| compound | space group | case | functional | remark | result | experiment |
|---|---|---|---|---|---|---|
| thortveitite-type In2Ge2O7 | C2/m, no. 12 | Ta replacing Ge, 1 in 8 | BEEF-vdW | doubtful: it includes the strain energy of another functional's geometry | substitution energy -3.29 eV | - |
| Sn3ZnTi12 | Im-3m, no. 229 | - | SG4 | - | volume 16.9 Å³/atom | - |
| BiAs3Se3O4 | Amm2 | - | DFT-PBEsol | doubtful: the cell and its end members may not have kept one structure | energy of mixing from Bi4Se3O4 and As4Se3O4 in the Amm2 structure 28.23 meV/atom | - |
| SnIn2CuAu2 | R3m, no. 160 | neutral O interstitial, 24-atom cell | vdW-DF-cx | - | density of states within about 0.4 eV of the Fermi level 0.354 states/eV per atom | - |
| Al3Ti9CN2 | P-3m1, no. 164 | - | DFT (LDA) | doubtful: it includes the strain energy of another functional's geometry | formation energy -0.97 eV/atom | - |
| CrLiRbO4 | P63, no. 173 | Zn replacing Li, 1 in 6 | DFT-HSE06 | doubtful: it includes the strain energy of another functional's geometry | substitution energy 2.26 eV | - |
| Ga5InPAs5 | Cm, no. 8 | - | GFN1-xTB (tight binding) | - | bulk modulus 61 GPa | - |
| Cu11Al | P-62m | (10-10) surface, 7.6 Å film | DFT-r2SCAN | doubtful | density of states within about 0.2 eV of the Fermi level 0.379 states/eV per atom | - |
| Mg2Y3Au3Zn | Cm | neutral Y-on-Mg antisite, 27-atom cell | DFT-r2SCAN | - | density of states within about 0.4 eV of the Fermi level 0.675 states/eV per atom | - |
| Co4Ir3 | R-3m, no. 166 | - | r2SCAN+rVV10 | - | formation energy 0.07 eV/atom | - |
| CsKMg2Sb2 | P4mm | neutral Cu interstitial, 24-atom cell, from the pure elements | DFT-r2SCAN | - | formation energy 2.10 eV | - |
| ZnCd2Te3 | Cmc21 | - | GLLB-SC | - | mean electron effective mass 0.09 m_e | - |
| MgV2Ir3 | P4/mmm | (110) surface, 9.9 Å film | BLYP | - | density of states within about 0.2 eV of the Fermi level 0.892 states/eV per atom | - |
| CuPd2Ta(1 1 0) slab | P4/mmm, no. 123 | 10.0 Å film | MACE-MPA-0 (machine-learned potential) | - | surface energy 1.76 J/m2 | - |
| Mg3BN3(1 1 0) slab | P4/mmm, no. 123 | 4.4 Å film | DFT-HSE06 | - | calculated band gap 2.03 eV | - |
| Ni2KSb2P2(1 0 0) slab | Immm, no. 71 | 9.4 Å film | DFT (LDA) | doubtful: it includes the strain energy of another functional's geometry | surface energy 0.97 J/m2 | - |
| NiCsC2N2Br | I4/mmm, no. 139 | neutral antisite Ni on the Br sublattice, 28-atom cell, from the pure elements | DFT-r2SCAN | doubtful | formation energy 5.31 eV | - |
| BiSn2Zn(11-20) slab | R3m, no. 160 | 8.7 Å film | DFT-r2SCAN | - | work function 4.14 eV | - |
| Ag2CdSiS4 | Pmn21 | V substituting for Ag, 1 in 8 | DFT-HSE06 | doubtful | calculated widest gap near the Fermi level 0.723 eV | undoped Ag2CdSiS4 (Pmn21): band gap = 2.56 eV (powder, diffuse reflectance) |
| Al4In2PSb5 | P1, no. 1 | neutral antisite In on the Sb sublattice (site 3 of 5), 24-atom cell, from the pure elements | DFT (LDA) | doubtful: it includes the strain energy of another functional's geometry | formation energy 1.79 eV | - |
| NbWAl6 | C2/m | neutral Al vacancy (next to 8 Al, 2 Nb and 2 W), 24-atom cell | DFT-PBEsol | - | density of states within about 0.4 eV of the Fermi level 0.206 states/eV per atom | - |
| MoTa2HfC4 | C2/m, no. 12 | - | PET-OMAD-S (machine-learned potential) | - | formation energy -0.60 eV/atom | - |
| Ti6C3O2 | C2/m | (110) surface, 4.3 Å film | TM | doubtful: it includes the strain energy of another functional's geometry | surface energy 3.04 J/m2 | - |
| CaCO3-IIIb | P-1 | - | DFT (LDA) | doubtful: it includes the strain energy of another functional's geometry | formation energy -2.51 eV/atom | CaCO3 (calcite, R-3c): formation enthalpy = -1206.9 kJ/mol (298 K) |
| PdPt4Ru | P4/mmm, no. 123 | - | PET-OMat-S (machine-learned potential) | - | volume 15.2 Å³/atom | - |
| TiSi2C3(11-20) slab | P3m1, no. 156 | 6.3 Å film | vdW-DF3-opt1 | - | ionization energy 4.77 eV | - |
| GaMn2Mo(1 1 0) slab | P4/mmm, no. 123 | 6.3 Å film | WC | doubtful | net magnetic moment 1.33 μB/atom | - |
| Sc3O(11-20) slab | P6322, no. 182 | 8.4 Å film | DFT-HSE06 | doubtful: it includes the strain energy of another functional's geometry | surface energy 1.47 J/m2 | - |
| Rh6Ca2B(1 1 1) slab | Fm-3m, no. 225 | 18.7 Å film | r2SCAN+rVV10 | - | density of states within about 0.2 eV of the Fermi level 0.696 states/eV per atom | - |
| Zr4HfC5 | C2/m, no. 12 | neutral missing Zr atom (site 2 of 2), 30-atom cell | DFT-r2SCAN | - | density of states within about 0.4 eV of the Fermi level 0.318 states/eV per atom | - |
| Bi2Sn2Ca(0 0 1) slab | Cmcm, no. 63 | 9.2 Å film | DFT (LDA) | - | work function 3.98 eV | - |
| Mo2TiHfN2 | Pm, no. 6 | neutral antisite Mo on the Ti sublattice, 24-atom cell | HISS | doubtful: the average over energy may be far from the value at the Fermi level itself, and can even change the other way | density of states within about 0.4 eV of the Fermi level 0.338 states/eV per atom | - |